Calculated properties

Experimentally, NbN (Fm-3m) has a volume of 10.52 Å³/atom (diffraction). According to DFT (r2SCAN), NbN (#225) has a volume of 11.0 Å³/atom.